First-principles data

Formula, Space group, Case, Method, Remark, Result, experiment
TaMoSSe3, "P3m1, no. 156", -, rSCAN, -, D(E) averaged from about 0.2 eV below to about 0.2 eV above E_F 0.411 states/eV per atom, -
Pd2Ni2GeSi3, "Pm, no. 6", "+3% biaxial strain in the (001) plane, other dimensions held", DFT (PBEsol), -, D(E) averaged from about 0.2 eV below to about 0.2 eV above E_F 0.299 states/eV per atom; energy relative to the unstrained structure 25.91 meV/atom; direction-averaged in-plane stress σ_ip (positive for tension) 9.611 GPa, -
tungsten molybdenum nitride WMoN2, "Pnnm, no. 58", -0.8% biaxial strain in the (001) plane, DFT (PBE), -, D(E) averaged from about 0.2 eV below to about 0.2 eV above E_F 0.426 states/eV per atom; direction-averaged in-plane stress σ_ip (positive for tension) -5.836 GPa, -
rock-salt ZrN, "Fm-3m, no. 225", +3% biaxial strain in the (110) plane, DFT (PBEsol), -, D(E) averaged from about 0.2 eV below to about 0.2 eV above E_F 0.330 states/eV per atom; avg. Fermi velocity v_F 9.980 10⁵ m/s; energy relative to the unstrained structure 32.16 meV/atom; direction-averaged in-plane stress σ_ip (positive for tension) 13.80 GPa, -
hafnium titanium silicide HfTi3Si4, "Pmmm, no. 47", -, r2SCAN+D3(BJ), -, D(E) averaged from about 0.2 eV below to about 0.2 eV above E_F 0.502 states/eV per atom, -
Heusler MnPd2Sb, "Fm-3m, no. 225", +1.6% uniaxial strain along [001], r2SCAN+rVV10, -, D(E) averaged from about 0.2 eV below to about 0.2 eV above E_F 0.331 states/eV per atom; avg. Fermi velocity v_F 6.574 10⁵ m/s; spin polarization near the Fermi level -5.70 %; highest spin moment of any atom 4.178 μ_B, "unstrained MnPd2Sb (Fm-3m): ordered moment = 4.4 μB (for Mn, magnetic and neutron diffraction study)"
hexagonal close-packed Zn, -, -, RPBE, doubtful, D(E) averaged from about 0.2 eV below to about 0.2 eV above E_F 0.184 states/eV per atom; avg. Fermi velocity v_F 14.84 10⁵ m/s, -
GeSSe, -, two-dimensional (2D) nanosheet, PW91, -, D(E) averaged from about 0.2 eV below to about 0.2 eV above E_F 0.127 states/eV per atom, -
Al-Sn compound AlSn, "P63/mmc, no. 194", on the lattice of GaSn, DFT (PBEsol), -, D(E) averaged from about 0.2 eV below to about 0.2 eV above E_F 0.484 states/eV per atom; avg. Fermi velocity v_F 10.20 10⁵ m/s, -
SnZr2TeS2Se3, -, sheet, DFT (PBEsol), -, D(E) averaged from about 0.2 eV below to about 0.2 eV above E_F 0.199 states/eV per atom, -
Ca6SnSiN2, "Fm-3m, no. 225", -, DFT (r2SCAN), -, D(E) averaged from about 0.2 eV below to about 0.2 eV above E_F 0.752 states/eV per atom; G_H 39.69 GPa; E_VRH 97.59 GPa; elastic modulus C11 101.4 GPa; elastic modulus C12 39.43 GPa; elastic modulus C44 46.86 GPa, -
Li3Ga, Fm-3m, -0.5% uniaxial strain along [111], DFT-LDA, -, D(E) averaged from about 0.2 eV below to about 0.2 eV above E_F 0.407 states/eV per atom; avg. Fermi velocity v_F 7.924 10⁵ m/s, -
molybdenum vanadium telluride MoVTe4, "P-6m2, no. 187", -, DFT (PBE), -, D(E) averaged from about 0.2 eV below to about 0.2 eV above E_F 0.258 states/eV per atom; spin polarization near the Fermi level -26.09 %; highest spin moment of any atom 0.844 μ_B, -
SnHg2Se2Te, "P3m1, no. 156", -, DFT (PBEsol), -, D(E) averaged from about 0.2 eV below to about 0.2 eV above E_F 0.259 states/eV per atom, -
C49 TiSi2, Cmcm, -0.75% uniaxial strain along [010], DFT-LDA, -, D(E) averaged from about 0.2 eV below to about 0.2 eV above E_F 0.259 states/eV per atom, -
Mo-Ag compound MoAg, "Cmmm, no. 65", -1.6% biaxial strain in the (001) plane, DFT-LDA, -, D(E) averaged from about 0.2 eV below to about 0.2 eV above E_F 0.611 states/eV per atom; avg. Fermi velocity v_F 5.933 10⁵ m/s; energy relative to the unstrained structure 10.65 meV/atom; direction-averaged in-plane stress σ_ip (positive for tension) -7.143 GPa, -